Compound; Symmetry; System; experimental value; Functional; Result
KSc8Hf4C9Cl6; C2/m; -; -; r²SCAN; mean atomic volume 17 Å³ per atom
ScTi36Si17N18; P-6m2; -; -; r²SCAN; mean atomic volume 12 Å³ per atom
Zr57O23; P321; -; -; r²SCAN; formation enthalpy -1.7 eV atom⁻¹
tetragonal Hf₂₄O₆₄PbSi₇; P4̄2m; -; -; r²SCAN; formation enthalpy -3.5 eV atom⁻¹
orthorhombic Pd₅Zn; Cmcm; -; -; r²SCAN; mean atomic volume 15 Å³ per atom
orthorhombic CoSe₄Zn₃(010) surface; Pmc2₁; -; -; the study of adsorption in HSE06+D4 (starting from r²SCAN's structures); CO adsorption energy (HSE06+D4) -0.35 eV
triclinic AuO₆Y₃; P1̄; -; -; r²SCAN; computed band-gap energy 2.3 eV
α-AgVO3; C2/c; -; -; r²SCAN+rVV10; formation enthalpy -1.9 eV atom⁻¹
trigonal GeLi₂O₄Sr; P3₁21; -; -; r²SCAN; bulk elastic modulus 89 GPa
trigonal Bi₂C₃Se₂; P3̄m1; -; -; r²SCAN; formation enthalpy -0.1 eV atom⁻¹
LuO₃Rh perovskite; -; -; formation enthalpy = -1180 kJ/mol (at 298 K, by a solid-electrolyte electrochemical cell); r²SCAN; formation enthalpy -2.4 eV atom⁻¹
MoTc2Si; Fm-3m; dilute Fe solute; -; r²SCAN; "E_sol(Fe_Tc) 0.79 eV; solution energy of Fe on the Tc site at saturation 0.81 eV; ΔV per Fe-for-Tc substitution -3.5 Å3"
BaPbSi3O9; P-6c2; -; -; HSE; computed minimum direct energy gap 4.33 eV
tetragonal CsFeOsSc₄Te₂; P4/mmm; -; -; r²SCAN; "computed minimum direct energy gap 0.12 eV; bandgap calculated with spin–orbit coupling (SOC) 0.06 eV"
LaRu3Si2; P6/mmm; -; -; r²SCAN; bulk elastic modulus 183 GPa
orthorhombic ordered Dy₂Te₀.₅Se₂.₅; Fdd2; -; -; r²SCAN+rVV10; formation enthalpy -2.1 eV atom⁻¹